Calculated properties

Formula; Symmetry; Case; measured; Functional; Remark; Calculated E_g^dir [eV]
red bronze KMo3O9; C2/m; -; -; r2SCAN0; -; 1.78
cubic Ru2TiSi; #225; -; -; hybrid DFT (HSE06); -; 1.27
rock-salt AgBr; Fm-3m; -; AgBr (phase not stated): smallest direct gap 4.44 eV (4.2 K, exciton peak plus binding energy, optical absorption); BLYP; -; 2.18
rhombohedral K3B6O10Br; #160; -; -; hybrid DFT (HSE06); -; 6.64
tetragonal Cu2ZnGeSe4; #82; -; band gap 1.38 eV (powder, diffuse reflectance); r2SCAN0; -; 2.13
trigonal Pb5Ge3O11; #143; -; band gap 3.2 eV (single crystal, approximate); r2SCAN+D3; -; 2.80
PbCl2-type SnCl2; -; geometry optimized at the r²SCAN+rVV10 level; band gap 3.9 eV; an optimally tuned hybrid with spin-orbit coupling; -; 4.86
orthorhombic CsLu7S11; #64; geometry optimized at the r²SCAN+rVV10 level; -; B3LYP; -; 3.29
AgPd(IO3)3; P-1; -; -; HSE06, corrected for spin-orbit coupling; it relaxed far from the starting structure; 3.44
orthorhombic Ba3P3O10Cl; #29; single point on the r2SCAN geometry; -; LC-ωPBE; -; 12.57
cubic perovskite BaZrO3; -; single point on the r2SCAN geometry; smallest direct gap 4.86 eV (cubic perovskite, UV-visible transmittance); evGW0; -; 5.71
rocksalt RbH; -; -; band gap 4.91 eV (powder, optical transmission); hybrid DFT (HSE06); -; 3.91
hexagonal Ce3Ga3Ge2O10S3; #190; single point on the r2SCAN geometry; -; hybrid DFT (HSE06); -; 3.17
diamond cubic Si; -; -; smallest direct gap 3.4 eV (298 K, at Γ); r2SCAN+rVV10; -; 2.73
K3NaSn3Se8; P4/nbm; on the r2SCAN+rVV10 structure; -; evGW0; -; 3.15
1:2 ordered perovskite Ba3MgTa2O9; -; -; -; HSEsol; -; 5.05